Task: estimate the PBE result for MnP-type zirconium monotelluride.
Answer: density 7.35 g/cm³, energy above competing phases 27 meV/atom, cohesive energy 5.19 eV/atom and states at Fermi level 0.43 per eV per atom

Task: estimate the r2SCAN+rVV10 result for YInTe2 [#160].
Answer: calculated band gap 0.09 eV

Q: What does r²SCAN give for K3Os4O12 [#123]?
A: The volume is 12.0 Å³/atom.

Q: What does PBE give for SiO2 [I4132]?
A: The density is 1.24 g/cm³, the energy above competing phases is 160 meV/atom and the cohesive energy is 6.23 eV/atom.
Measurements on SiO2 (amorphous, fused quartz) find a density of 2200 kg/m³, or 2.2 g/cm³ (298 K). Measurements on SiO2 (cristobalite) find a cohesive energy of 6.3739 eV per atom.

Q: What does r²SCAN give for CuMn2F6 [#12]?
A: The density is 4.37 g/cm³, the energy above competing phases is 54 meV/atom and the cohesive energy is 4.23 eV/atom.

Q: What does r²SCAN give for SrCa3Pb2 [#122]?
A: The volume is 38.2 Å³/atom.

Q: What does r²SCAN give for alpha-NaHg?
A: The volume is 25.1 Å³/atom.
Experimentally, it has a volume of 25.26 Å³/atom (diffraction).

Q: What does r²SCAN give for LiMnAs [#129]?
A: The energy of formation is -0.71 eV/atom.